DFT results

hybrid DFT (HSE06) gives La₂Al₂Se₃S [No. 6] a formation energy of -1.5 eV per atom.
hybrid DFT (HSE06) predicts that CdRuF₆ [No. 148] has a net magnetic moment of 0.2 μB per atom.
hybrid DFT (HSE06) predicts that ordered Cs₀.₅K₀.₅Br [No. 166] (at 1 GPa) has a lattice constant a of 4.817 Å, a lattice constant c of 23.98 Å, a density of 3.431 g/cm³, a mean distance to the nearest neighbour of 3.367 Å, a shortest distance from K to its first shell of neighbours of 3.304 Å and a longest distance from K to its first shell of neighbours of 3.304 Å.
DFT (r2SCAN) predicts that InAl3As2Sb2 [R3m] (-3% biaxial strain in the (0001) plane) (remark: without LO-TO splitting) has a highest zone-center phonon frequency of 378 cm⁻¹.
BEEF-vdW predicts that Cd6S3Se2Te [P-4m2] has a formation energy of -0.6 eV per atom.
DFT (PBEsol) gives BaAlSiF [No. 129] (remark: without LO-TO splitting) a highest zone-center phonon frequency of 383 cm⁻¹.
DFT (PBEsol) gives Mg₂Zr₂Au₂AgZn [No. 115] a lowest optical phonon at the zone centre (negative if imaginary) of 43.58 cm⁻¹, a resistivity from phonons at 300 K (in the basal plane) of 20.02 μΩ cm, a resistivity from phonons at 300 K (along c) of 22.47 μΩ cm, an electron-phonon coupling constant λ of 0.234 and an electrons' mean free path at 300 K of 10.60 nm.
N12-SX gives In₃GaSe₂S₂ [No. 160] (+2% biaxial strain in the (0001) plane) a calculated smallest direct gap of 1.184 eV.
DFT (r2SCAN) predicts that Mo2RhAg [Pmmm] (on the lattice of Mo2RhNi) has a density of states within about 0.2 eV of the Fermi level of 0.699 states/eV per atom and a mean Fermi velocity of 4.423 10⁵ m/s.
DFT-LDA predicts that ordered InP₀.₈₇₅As₀.₁₂₅ [No. 156] (remark: doubtful: it includes the strain energy of another functional's geometry) has a formation energy of -0.2 eV per atom.
PBEsol on HSE06 bands with spin–orbit coupling predicts that ordered Sc₀.₇₅In₀.₂₅N [No. 221] (at 5 GPa) has an electron mobility at 300 K (mean over directions) of 385.1 cm²/(V s) and a hole mobility at 300 K (mean over directions) of 246.7 cm²/(V s).
Measurements on CsSbSe2 (P21/c) find a volume of 35.65 Å³/atom (diffraction). hybrid DFT (HSE06) predicts that CsSbSe₂ [No. 160] has a volume of 33 Å³ per atom.
hybrid DFT (HSE06) gives Li₃Tl [No. 225] (+1% biaxial strain in the (111) plane, other dimensions held) a density of states within about 0.2 eV of the Fermi level of 0.344 states/eV per atom, a mean Fermi velocity of 9.712 10⁵ m/s, an energy relative to the unstrained cell of 0.688 meV/atom and a mean in-plane stress, positive in tension of 0.629 GPa.
DFT (r2SCAN) gives NbAl [No. 194] a density of states within about 0.2 eV of the Fermi level of 0.551 states/eV per atom, a mean Fermi velocity of 5.448 10⁵ m/s, a Drude plasma energy (mean over directions) of 5.336 eV, a Drude plasma energy (in the basal plane) of 5.918 eV, a Drude plasma energy (along c) of 3.919 eV and a resistivity times mean free path, ρλ (mean over directions) of 10.75 10⁻¹⁶ Ω m².
PET-OMAD-S (machine-learned potential) gives CsKPdGe₂ [No. 187] a lowest optical phonon at the zone centre (negative if imaginary) of 17.87 cm⁻¹.
BEEF-vdW predicts that Pb₅SSeTe₃ [No. 160] has a formation energy of -0.3 eV per atom.
hybrid DFT (HSE06) gives rock-salt TiN [Fm-3m] (+1% biaxial strain in the (111) plane) a lowest optical phonon at the zone centre (negative if imaginary) of 532.0 cm⁻¹.
DFT (r2SCAN) predicts that BaAl₂SiSe₆ [No. 1] (-1.2% biaxial strain in the (010) plane) (remark: without LO-TO splitting) has a highest zone-center phonon frequency of 442 cm⁻¹.
DFT (r2SCAN) gives In₄Si₃GeO₁₄ [No. 6] a lowest optical phonon at the zone centre (negative if imaginary) of 64.38 cm⁻¹, a mean electronic relative permittivity of 3.447 and a long-wavelength refractive index (mean over directions) of 1.857.
DFT (r2SCAN) predicts that YFeO₃ [No. 167] has a net magnetic moment of 1.0 μB per atom.
DFT (r2SCAN) gives Li2TeS [Cm] (remark: doubtful: the cell and its end members may not have kept one structure) an energy of mixing from LiS and LiTe in the P-1 structure of 37.80 meV/atom.
rVV10 gives MgHfZnGa [Pmmm] a formation energy of -0.3 eV per atom.
DFT (r2SCAN) predicts that InGa₂Al₂N₅ [No. 119] has a density of 5.353 g/cm³, a mean distance to the nearest neighbour of 1.946 Å, a lattice constant a of 3.209 Å, a lattice constant c of 22.79 Å and a mean distance from the N site to its 4 nearest neighbours of 1.971 Å.
PET-MAD-S 1.6+D3(BJ) (machine-learned potential) gives ZnMoN₂ [No. 194] (+1.5% biaxial strain in the (10-10) plane, other dimensions held) a lowest optical phonon at the zone centre (negative if imaginary) of 67.24 cm⁻¹.
PBEsol+SOC gives MnPtO₃ [No. 148] a net magnetic moment of 0.0 μB per atom.
hybrid DFT (HSE06) gives Nb8Ag [I4/mmm] (+1% biaxial strain in the (001) plane, other dimensions held) a density of states within about 0.2 eV of the Fermi level of 0.779 states/eV per atom, an energy relative to the unstrained cell of 4.133 meV/atom and a mean in-plane stress, positive in tension of 3.589 GPa.
hybrid DFT (HSE06) gives In₅N₂P₂As [No. 160] a density of states within about 0.2 eV of the Fermi level of 0.059 states/eV per atom.
HSEsol predicts that Mg3BeS2Se2 [R3m] has a calculated band gap of 3.5 eV.
DFT (r2SCAN) predicts that MgTlAsCl₆ [No. 149] (on the lattice of MgTlSbCl6) (remark: without LO-TO splitting) has a highest zone-center phonon frequency of 279 cm⁻¹.
DFT (r2SCAN) gives Rb₂InBiBr₄Cl₂ [No. 1] a formation energy of -1.5 eV per atom.
BEEF-vdW gives ordered Mg₀.₇₅Cd₀.₂₅B₂ [No. 191] an elastic constant C33 of 266.9 GPa, an elastic constant C44 of 49.92 GPa, a highest zone-centre vibration of the computed cell of 748.0 cm⁻¹, an energy of mixing from MgB2 and CdB2 in the P6/mmm structure of 16.72 meV/atom, a Poisson's ratio (Hill average) of 0.227 and a longitudinal speed of sound in a polycrystal of 8.676 km/s.
DFT (r2SCAN) predicts that Cu₃VS₂Te₂ [No. 35] has a lowest optical phonon at the zone centre (negative if imaginary) of 71.26 cm⁻¹.